Simulation summary

Within r²SCAN+U, MnSc2TiO6 (P21/c) is found to have a Curie–Weiss temperature of -11 K.

SrCaSn2P2 (P4mm) was studied in r²SCAN+rVV10, where its optical dielectric constant (real part, 633 nm) equals 7.6 and its imaginary part of the dielectric function at 633 nm equals 8.6.

Within r2SCAN, Bi3Nb12Sb (Pmmm) is found to have an imaginary part of the interband dielectric function at 3 eV of 23 and an imaginary part of the interband dielectric function at 5 eV of 9.4.

Al11La (I41/amd) was studied in r2SCAN, where its ρλ along the worst axis equals 14.4 ×10⁻¹⁶ Ω m².

BaLaCuTeSe2 (Cmcm) was studied in r²SCAN+rVV10, where its 5p-projected electron count per Ba site in the occupied bands equals 6.0, its Ba 5p-band center vs. VBM (occupied states) equals -13.20 eV, its 5d-projected electron count per La site in the occupied bands equals 1.9, its 4f-projected electron count per La site in the occupied bands equals 0.2, its La 4f-band center vs. VBM (occupied states) equals -1.38 eV and its 3d-projected electron count per Cu site in the occupied bands equals 9.8.

Within r²SCAN+rVV10 shifted to the HSE06 gap, NpIBr3 (Pmma) is found to have a n (E ∥ a, λ = 589 nm) of 2.07, a b-axis refractive index at 589 nm of 2.27 and a refractive index along the c axis at 589 nm of 2.80.

Within r2SCAN, InSr2LiB4O10 (P21/c) is found to have a volume of 11.3 A^3/atom. As measured, it has a volume of 11.30 Å³/atom (diffraction).

Within r²SCAN+U, Co2Sr3O5Cl2 (Imm2) is found to have an energy above the hull (EAH) of 16 meV per atom and a crystallographic density D_x of 4.80 g cm⁻³.